Compound; Symmetry; Functional; Volume [Å³ per atom]; experiment
MgNi₁₁; No. 71; r²SCAN; 10.9; -
CuGaBr₄; No. 112; r2SCAN+rVV10; 27.9; -
LiAgPdI₆; No. 148; r2SCAN+rVV10; 31.6; -
Cu₂ZnCl₄; No. 82; r2SCAN+rVV10; 20.7; -
Sn₂(BF₄)ClF₂; No. 12; r2SCAN+rVV10; 16.1; -
Ca2H(BH4)3; Pm; r²SCAN; 9.3; -
vacancy-ordered double perovskite cesium hexabromohafnate; -; r2SCAN+rVV10; 34.7; -
Rb2LiBiF6; Fm-3m; r²SCAN; 16.3; -
NeSrTa₂O₆; No. 123; HSE; 12.3; -
manganous sulfate; No. 141; r2SCAN+U; 11.1; MnSO4 (Cmcm): volume 12.09 Å³/atom (diffraction)
CuAuI₂; No. 152; r²SCAN; 31.3; -
Ni₃Te₂; No. 11; GGA-PBE; 17.7; volume 17.41 Å³/atom (diffraction)